{"compound": "zinc-blende AlAs(110)", "space_group": "F4̄3m", "system": "4.0 Å thin film", "experiment": "bulk AlAs (F-43m): band gap 2.17 eV (300 K)", "method": "HSEsol", "computed VBM–CBM gap [eV]": 2.68}
{"compound": "FeNiI₄", "space_group": "P2₁/m", "method": "r²SCAN", "remark": "doubtful: the run may have ended in a false, metastable or unconverged electronic or spin state", "computed VBM–CBM gap [eV]": 0.00}
{"compound": "C4Si", "space_group": "R-3m", "method": "HSE06", "computed VBM–CBM gap [eV]": 1.71}
{"compound": "ordered Cd₀.₅Hg₀.₅S(100)", "space_group": "Pmn2₁", "system": "12.7 Å thin film", "method": "PBE", "computed VBM–CBM gap [eV]": 1.07}
{"compound": "MgSnO3", "system": "(0001) film, about 10 Å thick", "method": "HSEsol", "computed VBM–CBM gap [eV]": 4.49}
{"compound": "Ga₃Al₂As₃Sb₂(100)", "space_group": "I4̄m2", "system": "8.4 Å thin film", "method": "PBE", "computed VBM–CBM gap [eV]": 0.72}
{"compound": "ordered Si₀.₅Sn₀.₅(0001)", "space_group": "P6̄m2", "system": "7.0 Å film with H-terminated surfaces", "method": "HSE06@PBE", "computed VBM–CBM gap [eV]": 1.05}
{"compound": "In₂Ga₄SeS₅", "space_group": "Cm", "system": "free-standing 2D crystal, thickness of 2 layers", "method": "PBE0@PBE", "computed VBM–CBM gap [eV]": 3.02}
{"compound": "wurtzite CdO(101̄0)", "system": "12.4 Å thin film", "experiment": "bulk CdO (Fm-3m): band gap 0.8 eV", "method": "LDA", "computed VBM–CBM gap [eV]": 0.19}
{"compound": "SbTe₂I", "space_group": "Pmma", "method": "r²SCAN", "computed VBM–CBM gap [eV]": 0.00}
{"compound": "B₁₂AsP", "space_group": "R3m", "method": "HSE06@PBE", "computed VBM–CBM gap [eV]": 3.32}
{"compound": "FeCoNi(010)", "space_group": "Imm2", "system": "7.0 Å thin film", "method": "PBEsol", "computed VBM–CBM gap [eV]": 0.00}